[LDA] BaZn2As2 (space group Pnma, #62): a = 9.734 angstrom, b lattice parameter = 4.190 angstrom, cell parameter along the c axis = 10.65 angstrom, volumetric mass density = 6.392 g/cm³, mean nearest-neighbour distance = 2.612 angstrom, shortest As nearest-neighbour distance = 2.453 angstrom; vs expt.: a = 10.01, b = 4.246, c = 10.91 Å (diffraction, on the paper's own axes)
[PBE] rock-salt CaS (space group Fm-3m), -1.5% biaxial strain in the (001) plane: lowest zone-centre optic mode frequency (negative when imaginary) = 202.3 1/cm, average high-frequency dielectric constant = 5.081, long-wavelength refractive index n∞ averaged over polarisation directions = 2.254, birefringence (ne − no) = -0.013
[PBEsol+D3] KLaSn2O6 (space group I-42m, #121): average volume per atom = 13.4 Å³ per atom
[PBEsol] Pd2Co6GeSi7 (space group Pm, #6): volumetric mass density = 7.041 g/cm³, mean nearest-neighbour distance = 2.282 angstrom, a = 7.922 angstrom, b lattice parameter = 3.136 angstrom, cell parameter along the c axis = 7.997 angstrom, cell angle beta (conventional cell) = 97.23 deg
[PBEsol] cubic perovskite KMgH3, +1.5% biaxial strain in the (001) plane (remark: without LO-TO splitting): ω_max(Γ) = 1255 1/cm
[SevenNet-0 (machine-learned potential)] Sc3GaO6 (space group R32, #155), R32 order with 50% unlike pairs: formation energy = -3.12 eV per atom
[WC] Li3Bi (space group P6_3/mmc, #194): calculated min. direct gap = 0.892 eV
[r²SCAN+D3(BJ)] HfSn3S8 (space group C2/m), +1.5% biaxial strain in the (100) plane, other dimensions held: hole effective mass (harmonic mean over directions) = 0.768 m_0, strain energy = 5.048 meV/atom, mean in-plane stress σ∥ (positive = tensile) = 2.384 GPa